{"compound": "BPS4", "space_group": "I222", "system": "+1.2% biaxial strain in the (001) plane", "method": "CHGNet 0.3.0+D3(BJ) (machine-learned potential)", "remark": "doubtful: it relaxed to a cell whose proportions differ from the given one's by over 8%; without LO-TO splitting", "maximum zone-center phonon frequency (no LO-TO splitting) [cm-1]": 443}
{"compound": "TiSiO4", "space_group": "P-42_1m", "method": "rigid-ion Morse (force field)", "second-order elastic constant C44 [GPa]": 127.5}
{"compound": "MoMnBa2O6", "space_group": "Fm-3m", "system": "+4.5% biaxial strain in the (001) plane, other dimensions held", "method": "hybrid DFT (HSE06)", "largest local magnetic moment (spin contribution) [μB]": 4.530, "measured": "unstrained MoMnBa2O6 (Fm-3m): ordered moment 3.87 μB (for Mn, 1.5 K, neutron powder diffraction)"}
{"compound": "PbCl2", "space_group": "Fm-3m", "system": "+3% uniaxial strain along [110]", "method": "DFT (PBEsol)", "V/N [Å³/atom]": 27.9, "measured": "unstrained PbCl2 (Pnma): volume 25.91 Å³/atom (diffraction)"}
{"compound": "AuCl", "system": "sheet", "method": "DFT (PBE)", "a-axis length [angstrom]": 6.138}
{"compound": "Sn4SeTe3", "space_group": "R-3m", "method": "DFT-LDA", "V/N [Å³/atom]": 29.2}
{"compound": "Al12NiLu4", "space_group": "Im-3m", "method": "DFT (PBE)", "a-axis length [angstrom]": 8.501}
{"compound": "SiGe", "space_group": "Pmma", "method": "PET-MAD-S 1.6 (machine-learned potential)", "lowest q = 0 optical phonon frequency ν_opt (minus sign if imaginary) [cm-1]": 111.1}
{"compound": "H3Cu2O3Cl", "space_group": "R-3m", "system": "+1.6% biaxial strain in the (10-10) plane", "method": "DFT (r2SCAN)", "remark": "doubtful: the cell's symmetry or starting geometry may have kept it from a lower structure", "V/N [Å³/atom]": 10.6, "measured": "unstrained H3Cu2O3Cl (R-3m): volume 10.50 Å³/atom (diffraction)"}
{"compound": "HfSrAs6", "space_group": "Cm", "method": "DFT (PBE)", "formation energy per atom [eV per atom]": -0.36}
{"compound": "Al2SbAs", "space_group": "P-4m2", "system": "on the lattice of Ga2SbAs", "method": "PBE0", "calculated bandgap energy [eV]": 1.97}
{"compound": "SnBi2CdS6", "system": "nanosheet", "method": "hybrid DFT (HSE06)", "calculated smallest direct gap [eV]": 1.899}